Calculated properties

compound	space group	method	least direct gap by QSGW [eV]	lab value
BaHfN2	P4/nmm	QSGW	3.19	smallest direct gap = 2.18 eV (298 K, diffuse reflectance)
beta-Ga2Se3	-	QSGW	2.90	band gap = 1.98 eV (β, 300 K, electrical)
Li2MgSiSe4	Pmn21	QSGW	5.06	-